DFT results

With HSE06, we obtain for monoclinic Ga3Cd2ZnV [C2/m] an atomic volume of 17.9 Å³/atom.

With r2SCAN, we obtain for orthorhombic Pb3SnIn2Fe6 [Imm2] (remark: not the ground state) an atomic volume of 19.5 Å³/atom.

Calculations on Cd3S2Se [Fdd2] with r2SCAN yield an atomic volume of 26.5 Å³/atom.

With PBEsol+D3, we obtain for La2SiBr2 [C2/m] an atomic volume of 31.1 Å³/atom.

Calculations on rhombohedral Cu3CaSiGe3O12 [R-3] with GAM yield an atomic volume of 9.7 Å³/atom.

Calculations on PbCdSn2Se3S [Cm] with LDA yield an atomic volume of 24.9 Å³/atom.

Calculations on triclinic Sc5SeS5 [P-1] with PBEsol (remark: doubtful: it relaxed to a cell whose proportions differ from the given one's by over 8%) yield an atomic volume of 18.9 Å³/atom.

With WC, we obtain for AuAl [P4/nmm] an atomic volume of 16.7 Å³/atom.

Calculations on rhombohedral SnAu2Mg4 [R-3m] with r2SCAN yield an atomic volume of 20.9 Å³/atom.

Calculations on tetragonal UNI [P4/nmm] with r2SCAN+D3(BJ) yield an atomic volume of 24.1 Å³/atom. In experiments on UNI (P4/nmm), the volume is 24.43 Å³/atom (diffraction).

With PBEsol, we obtain for hexagonal AuAgK2Te2 [P-6m2] an atomic volume of 30.8 Å³/atom.

Calculations on monoclinic GaAlAg2Se4 [Pc] with PET-OMAD-S (machine-learned potential) yield an atomic volume of 24.2 Å³/atom.

Calculations on tetragonal Ru5WSc4 [P4/mmm] with PET-MAD-S 1.6 (machine-learned potential) yield an atomic volume of 16.1 Å³/atom.

With MACE-MPA-0 (machine-learned potential), we obtain for monoclinic Al8C2S7O [Cm] an atomic volume of 19.0 Å³/atom.

With HISS, we obtain for orthorhombic BiY2La2Sb [Imma] an atomic volume of 31.9 Å³/atom.

Calculations on orthorhombic IrV11 [Immm] with r2SCAN yield an atomic volume of 13.2 Å³/atom.

Calculations on triclinic K2B4BiPO12 [P-1] with SevenNet-0 (machine-learned potential) yield an atomic volume of 12.4 Å³/atom.

Calculations on monoclinic ZrSe2Cl2 [C2/m] with PET-OMAD-S+D3(BJ) (machine-learned potential) yield an atomic volume of 22.4 Å³/atom.

Calculations on trigonal PdIrRu [P3m1] with r2SCAN yield an atomic volume of 14.2 Å³/atom.

With HSE06, we obtain for tetragonal InLaOSe2 [P4/nmm] an atomic volume of 22.9 Å³/atom.

Calculations on SrCuAsF [P4/nmm] with PET-MAD-S 1.6 (machine-learned potential) yield an atomic volume of 18.2 Å³/atom.

Calculations on InAl2B [C2/m] with r2SCAN yield an atomic volume of 18.0 Å³/atom.

Calculations on SnSiS2Se2 [P1] with HSE06+D3 yield an atomic volume of 22.5 Å³/atom.

With PBEsol, we obtain for Ba2CuO2F2 [I4/mmm] an atomic volume of 15.6 Å³/atom.

Calculations on rhombohedral Mo2V3Nb2 [R-3m] with PBEsol yield an atomic volume of 14.9 Å³/atom.

With r2SCAN+D3(BJ), we obtain for orthorhombic Ga3Sr2 [Cmcm] an atomic volume of 27.3 Å³/atom.

With HSE06, we obtain for monoclinic Ga2Ag2SSe3 [C2] an atomic volume of 24.2 Å³/atom.

Calculations on In2TiSe3 [P21/m] with r2SCAN+rVV10 yield an atomic volume of 24.7 Å³/atom.

With rVV10, we obtain for GeSSe [Pmm2] (remark: doubtful: it relaxed to a cell whose proportions differ from the given one's by over 8%) an atomic volume of 24.9 Å³/atom.

With r2SCAN, we obtain for Yb2Ni4SnPb [P4/mmm] (remark: doubtful) an atomic volume of 17.3 Å³/atom.

Calculations on Ta3AgAu [I4mm] with HSE06 yield an atomic volume of 17.6 Å³/atom.

Calculations on Li2BaP2 [Fmmm] with r2SCAN yield an atomic volume of 20.2 Å³/atom.